DFT results

orthorhombic ordered Cs₀.₇₅Rb₀.₂₅Sr₀.₅Ca₀.₅As (Fmm2) by DFT-r2SCAN => formation energy -1.02 eV/atom
TiCuRhGa (F-43m) by DFT-r2SCAN => formation energy -0.56 eV/atom
rhombohedral SrHfF₆ (R-3m) by MS0 => formation energy -3.88 eV/atom
tetragonal BaMg₄Ge₂Si (P4/mmm) by SG4 (remark: doubtful: it includes the strain energy of another functional's geometry) => formation energy -0.38 eV/atom
tetragonal Y₃PdZn₂ (P4/mmm) by TPSS (remark: doubtful: it includes the strain energy of another functional's geometry) => formation energy -0.52 eV/atom
orthorhombic CrMo₂Pd₆Zn₃ (Cmmm) by DFT-r2SCAN (remark: not the ground state) => formation energy -0.28 eV/atom
orthorhombic CdAlB₄ (Immm) by DFT-HSE06 (remark: doubtful: it includes the strain energy of another functional's geometry) => formation energy 0.32 eV/atom
monoclinic ordered Zr₀.₅Ti₀.₅SeS₂ (Pm) by r²SCAN+D3(BJ) => formation energy -1.26 eV/atom
Al2B3N4P (Imm2) by DFT-PBEsol => formation energy -0.83 eV/atom
A15 Ti₃Pd by PET-OMat-S (machine-learned potential) => formation energy -0.35 eV/atom
BaCaAg2P2 (P-3m1) by DFT-r2SCAN => formation energy -0.87 eV/atom
monoclinic ordered MgSi₀.₅Ge₀.₅N₂ (Pc) by optB88-vdW (remark: doubtful: it includes the strain energy of another functional's geometry) => formation energy -1.05 eV/atom
trigonal Mg₂TiO₄ (P-3m1) by r²SCAN+rVV10 => formation energy -3.09 eV/atom [measured: Mg2TiO4 (Fd-3m): formation enthalpy = -2164 kJ/mol (298 K)]
orthorhombic ordered LaZnAl₂Si₀.₅Ge₀.₅ (Amm2) by optB88-vdW => formation energy -0.47 eV/atom
orthorhombic Sc₄Ga₃N₇ (Immm) by DFT-r2SCAN => formation energy -1.29 eV/atom
orthorhombic Sr₂PdPtSn₆ (Amm2) by optB88-vdW (remark: doubtful: it includes the strain energy of another functional's geometry) => formation energy -0.49 eV/atom
tetragonal CaSc₂Pt₃ (P4/mmm) by OFR2 (remark: doubtful: it includes the strain energy of another functional's geometry) => formation energy -1.14 eV/atom
rhombohedral TiZrC (R-3m) by DFT-r2SCAN => formation energy -0.72 eV/atom
tetragonal ordered K₀.₅Rb₀.₅GaTe₂ (I422) by DFT-PBEsol => formation energy -0.67 eV/atom
Heusler Co₂FeSi by RPA@PBEsol (remark: doubtful: it includes the strain energy of another functional's geometry) => formation energy -0.31 eV/atom [measured: formation enthalpy = -154 kJ/mol (powder, 298 K, high-temperature direct synthesis calorimetry)]
rhombohedral Au₂AgZn (R-3m) by DFT-HSE06 => formation energy -0.11 eV/atom
tetragonal NbNi₂Ag (P4/mmm) by r²SCAN+rVV10 => formation energy 0.06 eV/atom
rhombohedral HgIn₄P₄Se (R3m) by DFT-r2SCAN => formation energy -0.36 eV/atom
tetragonal Pb₄ZnS₃Se₂ (I4mm) by optB88-vdW => formation energy -0.64 eV/atom
orthorhombic ordered Ba₀.₅Sr₀.₅CuCrAs₂ (C222) by SevenNet-l3i5 (machine-learned potential) => formation energy -0.58 eV/atom
orthorhombic Mn₃HgS₃Te (Pmm2) by optB86b-vdW (remark: not the ground state; doubtful: it includes the strain energy of another functional's geometry) => formation energy -0.29 eV/atom
Sr3Al2O6 (I4/mmm) by optPBE-vdW => formation energy -3.17 eV/atom [measured: Sr3Al2O6 (Pa-3): formation enthalpy = -844.79 kcal/mol (298 K)]
monoclinic Zn₂Cd₂OTe₃ (C2) by MACE-MPA-0 (machine-learned potential) => formation energy -0.63 eV/atom
Y2ScCu (P4mm) by DFT-HSE06 => formation energy -0.08 eV/atom
rhombohedral SrIr₂Zn (R-3m) by r²SCAN+D3(BJ)-ATM => formation energy -0.28 eV/atom
hexagonal CuAg₃ (P-6m2) by DFT-r2SCAN => formation energy 0.09 eV/atom
monoclinic ordered CuAlTe₁.₅Se₀.₅ (C2) by r²SCAN+D3(BJ)-ATM => formation energy -0.47 eV/atom